DFT results

Compound  Space group  System  measured  Method  Remark  Result
orthorhombic ordered Ge0.25Si0.75  #31  +3% biaxial strain in the (010) plane  -  DFT-PBEsol  -  strain energy 21.79 meV atom⁻¹; half-trace of the in-plane stress tensor (compression negative) 5.474 GPa
monoclinic W4S3Se4Te  #8  -0.8% uniaxial strain along [010]  -  rev-vdW-DF2  -  atomic volume 20 Å³/atom
cubic Sn5C3  #215  -  -  PET-MAD-S 1.6 (machine-learned potential)  -  formation energy 0.9 eV atom⁻¹
ZrCo3Si4  Pmm2  -  -  DFT-PBE  -  density of states within about 0.2 eV of the Fermi energy 0.548 states/eV per atom; spin polarisation in the vicinity of the Fermi level -8.29 %; highest spin moment of any atom 0.249 μB
cubic Ba2ZrRuO6  #225  on the lattice of Ba2TiRuO6  -  DFT-r2SCAN  -  density of states within about 0.2 eV of the Fermi energy 0.224 states/eV per atom; spin polarisation in the vicinity of the Fermi level -100 %; highest spin moment of any atom 1.098 μB
rhombohedral ordered CdS0.5Te0.5  #160  -  -  Stillinger-Weber (force field)  -  K0 49 GPa
B-Nb2O5  C2/c  -0.5% uniaxial strain along [100]  Nb2O5 (C2/c): a = 12.73 Å (crystal structure determination, on the paper's own axes); unstrained Nb2O5 (B, C2/c): density 5.29 g/cm³ (X-ray)  DFT-PBEsol  -  a-axis length 12.72 Å; b 4.894 Å; lattice parameter c 5.557 Å; mass density 5.265 g/cm³; nearest-neighbor distance averaged over all atoms 1.861 Å; d_min(O–first shell) 1.805 Å
marcasite ruthenium diphosphide  -  at 12 GPa  RuP2 (Pnnm) at ambient pressure: optical gap 1.0 eV (ceramic, 298 K, approximate, sintered, diffuse reflectance)  DFT-PBE  -  calculated energy band gap 0.4 eV
CsNaS  P4/nmm  -  -  DFT-PBE  without LO-TO splitting  highest-frequency Γ mode without LO–TO splitting 206 cm⁻¹
trigonal Lu2InGaO6  #164  on the lattice of Sc2InGaO6  -  DFT-PBE  -  nearest-neighbor distance averaged over all atoms 2.086 Å; average Lu-site bond length (5 nearest neighbors) 2.049 Å
rhombohedral Tl8C4Te2SeS  #160  +1% biaxial strain in the (11-20) plane  -  PBE+D4  doubtful: it includes the strain energy of another functional's geometry  strain energy -1.516 meV atom⁻¹
fluorite-type terbium dihydride  -  -2.25% biaxial strain in the (111) plane, other dimensions held  unstrained TbH2 (Fm-3m): ordered moment 7.9 μB (for Tb, 4 K, powder neutron diffraction)  DFT-PBEsol  not the ground state  Fermi velocity averaged over the Fermi surface 0.579 10⁵ m/s; spin polarisation in the vicinity of the Fermi level -93.00 %; highest spin moment of any atom 5.792 μB; strain energy 6.902 meV atom⁻¹; half-trace of the in-plane stress tensor (compression negative) -4.542 GPa